{"formula": "AlK5O4", "sg": "P-4m2, #115", "case": "NSP calculation", "xc": "r2SCAN", "density [g/cm³]": 2.48, "cohesive energy [eV/atom]": 3.70}
{"formula": "VNaCs2S4", "sg": "Fddd, #70", "xc": "r²SCAN+rVV10", "mass that the first step gives off as S [%]": 2.7}
{"formula": "PdCaCl6", "sg": "R3, #146", "xc": "r²SCAN+rVV10", "net magnetic moment [μB per atom]": 0.00}
{"formula": "Hf2CrRb2O6", "sg": "C2/m, #12", "xc": "r2SCAN", "remark": "the magnetic order is undecided", "largest atomic moment [μB]": 3.12, "magnetisation [T]": 0.27, "lead of parallel spins over the best other order [meV per magnetic atom]": 0.0}
{"formula": "cubic Laves phase SrPd2", "sg": "Fd-3m", "xc": "r2SCAN", "bulk modulus [GPa]": 91}
{"formula": "MnSr2LiH6", "sg": "Fm-3m, #225", "xc": "PBE", "density [g/cm³]": 3.82, "energy above competing phases [meV/atom]": 27, "cohesive energy [eV/atom]": 2.65}
{"formula": "Ca2ZrSi4O12", "sg": "P21/m", "xc": "G0W0@r²SCAN, before the exciton", "calculated band gap by G0W0, before the exciton [eV]": 8.08}
{"formula": "Ir3Zr2HfSb3", "sg": "P3m1, #156", "xc": "HSE06", "calculated band gap [eV]": 2.11}
{"formula": "Ru2LuB2", "sg": "I4/mmm, #139", "xc": "r2SCAN", "formation energy [eV per atom]": -0.52}
{"formula": "ReBe3ZnN5", "sg": "Cc, #9", "xc": "r²SCAN+rVV10", "net magnetic moment [μB per atom]": 0.00}
{"formula": "VZrGe", "sg": "I4/mmm, #139", "xc": "r2SCAN", "formation energy [eV per atom]": -0.76}
{"formula": "Mn2Rb3O4", "sg": "C2, #5", "xc": "r²SCAN+rVV10", "calculated least direct gap [eV]": 0.87}
{"formula": "TlLu2F7", "sg": "Cmmm", "xc": "r2SCAN", "volume [Å³ per atom]": 16.3}
{"formula": "sodium iodide", "sg": "F-43m, #216", "xc": "HSE06", "net magnetic moment [μB per atom]": 0.00}
{"formula": "Mn2EuGeSi", "sg": "I4mm, #107", "xc": "r2SCAN", "formation energy [eV per atom]": -0.55}
{"formula": "MoTaCl7", "sg": "P4_2/mmc, #131", "xc": "r²SCAN+rVV10", "largest atomic moment [μB]": 1.83, "magnetisation [T]": 0.00, "lead of parallel spins over the best other order [meV per magnetic atom]": -100}
{"formula": "P4S4", "sg": "R3m", "xc": "r²SCAN+D4", "calculated band gap [eV]": 2.20}
{"formula": "AgNiF4", "sg": "P21/c", "xc": "r²SCAN+rVV10", "remark": "the magnetic order is undecided", "largest atomic moment [μB]": 1.48, "magnetisation [T]": 0.17, "size of the spin polarisation at Fermi level [%]": 96, "lead of parallel spins over the best other order [meV per magnetic atom]": 0.0}
{"formula": "GaAgRb2Br6", "sg": "I4/m, #87", "xc": "r²SCAN+rVV10", "net magnetic moment [μB per atom]": 0.00}
{"formula": "IrRh2O6", "sg": "P4_2/mnm, #136", "xc": "r2SCAN", "density [g/cm³]": 8.72, "energy above competing phases [meV/atom]": -7, "cohesive energy [eV/atom]": 4.87, "states at Fermi level [per eV per atom]": 0.45}
{"formula": "AgTaB2O6", "sg": "R-3, #148", "xc": "r2SCAN", "density [g/cm³]": 6.00, "energy above competing phases [meV/atom]": 40, "cohesive energy [eV/atom]": 6.42}
{"formula": "CrMnRb2F6", "sg": "P4/mmm, #123", "xc": "r²SCAN+U", "largest atomic moment [μB]": 4.20, "magnetisation [T]": 0.00, "lead of parallel spins over the best other order [meV per magnetic atom]": -18}
{"formula": "PtCo2Cl6", "sg": "P-3m1, #164", "xc": "r²SCAN+U", "remark": "the magnetic order is undecided", "net magnetic moment [μB per atom]": 0.44}
{"formula": "Ra2BaTeO6", "sg": "R-3", "xc": "r2SCAN", "formation energy [eV per atom]": -2.43}
{"formula": "CuCeP", "sg": "P6_3/mmc, #194", "xc": "r2SCAN", "shear modulus [GPa]": 70, "Young's modulus [GPa]": 169}
{"formula": "barium cobaltate", "sg": "Pnma, #62", "measured": "BaCoO3 (P-6m2): volume 13.11 Å³/atom (diffraction)", "xc": "a learned potential, on a structure that the potential relaxed and DFT didn't", "volume by a learned potential, on a structure that it relaxed and DFT didn't [Å³ per atom]": 16.50, "formation energy by a learned potential, on a structure that it relaxed and DFT didn't [eV per atom]": -1.823, "energy above rivals by a learned potential, on a structure that it relaxed and DFT didn't [meV per atom]": 219}
{"formula": "MnH2F4", "sg": "Fdd2, #43", "case": "transition: Néel", "xc": "r²SCAN+U fit to orders", "Curie-Weiss temperature by the fit to orders [K]": -41, "magnon bandwidth by the fit to orders [meV]": 4, "magnon speed by the fit to orders [km/s]": 1.7}
{"formula": "CdLuNaF6", "sg": "P3, #143", "xc": "PBE0", "formation energy [eV per atom]": -3.31}
{"formula": "SnTcTi2", "sg": "Fm-3m, #225", "xc": "r2SCAN", "calculated band gap [eV]": 0.00}
{"formula": "Cu4KTe4", "sg": "R-3m, #166", "xc": "r2SCAN", "density [g/cm³]": 5.25, "energy above competing phases [meV/atom]": 7, "cohesive energy [eV/atom]": 3.14, "states at Fermi level [per eV per atom]": 0.43}
{"formula": "CsLiIn", "sg": "I-42m", "xc": "r2SCAN", "volume [Å³ per atom]": 37.0}
{"formula": "BiHfO3Br", "sg": "P4/nmm", "xc": "an optimally tuned hybrid (PBE-based)", "tuned share of exact exchange at short range [%]": 37.4, "spread of the Wannier function that it's tuned on [Å²]": 2.38}